PBEsol run on PtNi2, (001)-oriented slab, approx. thickness: 12 Å, orientation: {110} (parent cubic basis), substitution: Ru for outermost Ni finished: total magnetic moment per atom = 0.38 μ_B/atom
rSCAN run on GaAlSb2 (R3m), (11-20) face, 11.0 Å thick layer finished: ionisation energy = 4.96 eV
r2SCANh run on SnSi7C8 (Cm), indium substitutional on silicon (site 5 of 7), sublattice concentration 1/14 finished: calculated largest gap near E_F = 2.376 eV, calculated energy of the lowest unoccupied state relative to the highest occupied state = 0.000 eV
PBEsol run on PbCdSTe (R3m), (11-20) face, 4.3 Å thick layer (remark: doubtful: it includes the strain energy of another functional's geometry) finished: E_surf = 0.18 J/m2
PET-MAD-S 1.6 (machine-learned potential) run on W3MoSi8 (Cmmm), (0 1 0) face, 3.9 Å thick layer finished: E_surf = 2.07 J/m2
PET-OMAD-S (machine-learned potential) run on Ga10AlSbP12 (P1) finished: E_form = -0.32 eV atom⁻¹
EAM (force field) run on Ni3Au2 (R-3m) finished: bulk modulus B_0 = 133 GPa
PBEsol run on chi-phase Re24Ti5, neutral vacant titanium site (next to 12 Re and 4 Ti), supercell of 29 atoms, under rhenium-rich conditions finished: formation enthalpy = 3.11 eV
SevenNet-0 (machine-learned potential) run on TiRuGe2O8 (Imm2) finished: polycrystalline transverse sound velocity = 3.978 km s⁻¹, elastic-constant Debye temperature T_D = 607.4 K
GW (G₀W₀@PBEsol) run on zinc-blende AlP (F-43m) finished: calculated band gap E_g = 2.24 eV; vs experiment: band gap = 2.45 eV (300 K, indirect absorption edge)
PBEsol run on Si3C2Ge (P3m1), (11-20) face, 8.1 Å thick layer finished: electron work function = 4.58 eV
SevenNet-0 (machine-learned potential) run on HfZr3O8 (Amm2), neutral hafnium-on-zirconium antisite (site 1 of 2), 24-atom cell, μ_i = μ_i(pure element) finished: formation enthalpy = -0.60 eV
LDA run on MgZnO2 (R-3m) finished: calculated band gap E_g = 2.62 eV; vs experiment: MgZnO2 (alloy, P63mc): band gap = 4.5 eV (film)
r2SCAN+D3(BJ)-ATM run on aluminium niobate (Pbcn), neutral oxygen self-interstitial, 48-atom cell, μ_i = μ_i(pure element) (remark: doubtful: it includes the strain energy of another functional's geometry) finished: formation enthalpy = 2.58 eV
PBE run on HgZnSSe (P3m1), neutral vacant sulfur site (site 2 of 4), 48 atoms per supercell finished: mean radial shift ⟨Δr⟩ of the defect's first neighbours (negative if inward) = -0.139 Å, largest displacement of a host atom = 1.707 Å
PBEsol run on ferroelectric lithium tantalate (R3c) finished: average volume per atom = 10.5 Å³ per atom; vs experiment: volume = 10.57 Å³/atom (293 K, diffraction)
PBE+D3 run on Ga2NAs (R3m), (11-20) face, 7.1 Å thick layer finished: conduction band minimum below the vacuum level = 4.35 eV
MACE-MPA-0 (machine-learned potential) run on Mg2Pd3O8 (P63mc), copper substitutional on palladium, sublattice concentration 1/6 finished: substitution energy = 0.17 eV
PBE+D3(BJ) run on InAlB2Sb4 (Cm), (010) surface, 6.1 Å film (remark: doubtful: it includes the strain energy of another functional's geometry) finished: E_surf = 0.47 J/m2
PBE run on HfTiSi4 (C2/m) finished: density of electronic states g(E) within roughly 0.4 eV on either side of the Fermi level = 0.279 states/eV per atom
r2SCAN+D3(BJ) run on Mo3NbS8 (P-6m2) finished: density of electronic states g(E) within roughly 0.4 eV on either side of the Fermi level = 0.183 states/eV per atom
HSE03 run on CrTiHfN3 (Imm2), (0 1 0) face, 8.6 Å thick layer (remark: doubtful) finished: total magnetic moment per atom = 0.42 μ_B/atom
PBE run on β-GaAlO3, (0 0 1) face, 5.6 Å thick layer (remark: doubtful: it includes the strain energy of another functional's geometry) finished: E_surf = 0.76 J/m2
PBE run on ZrNiSi2 (Pmn21), (1 0 0) face, 3.9 Å thick layer (remark: doubtful) finished: electron work function = 4.36 eV
r2SCAN run on HfTaTi2O8 (C2/m) finished: total magnetic moment per atom = 0.08 μ_B/atom
LDA run on MnPtSb (P42/mmc), copper substitutional on manganese, 25% Cu substitution finished: density of electronic states g(E) within roughly 0.4 eV on either side of the Fermi level = 0.528 states/eV per atom, spin polarisation in the vicinity of the Fermi level = -19.05 %, net spin magnetization integrated over the cell = 13.14 μ_B, maximum atom-resolved spin moment = 3.891 μ_B
PBE run on In2Sn (C2/m), (0 1 0) face, 5.0 Å thick layer (remark: doubtful: the k-mesh, or the interpolation on it, may be too coarse) finished: density of electronic states g(E) within roughly 0.2 eV on either side of the Fermi level = 0.593 states/eV per atom
r2SCAN run on Ti2TaNbSi8 (Pm) finished: density of electronic states g(E) within roughly 0.4 eV on either side of the Fermi level = 0.374 states/eV per atom, mixing energy relative to TiNbSi4 and TiTaSi4 in the P21/m structure = -0.459 meV atom⁻¹
r2SCAN run on ThNi2B2C (Fmmm) finished: density of electronic states g(E) within roughly 0.4 eV on either side of the Fermi level = 0.503 states/eV per atom
PBE run on NaBiTe2 (R-3m), Sn substituting for Bi, 1 in 7 finished: a = 4.490 Å, c-axis lattice parameter = 22.96 Å, average distance from the dopant site to its 6 nearest neighbors = 3.118 Å, relative change in volume per atom = -0.655 %
PBE run on Mo3CrN4 (P-6m2), Mn substituting for Cr, 1 in 4 finished: density of electronic states g(E) within roughly 0.4 eV on either side of the Fermi level = 0.529 states/eV per atom, spin polarisation in the vicinity of the Fermi level = 14.26 %, maximum atom-resolved spin moment = 2.470 μ_B
r2SCAN run on Ti4Fe3Co (Im-3m) (remark: doubtful: it includes the strain energy of another functional's geometry) finished: E_form = -0.28 eV atom⁻¹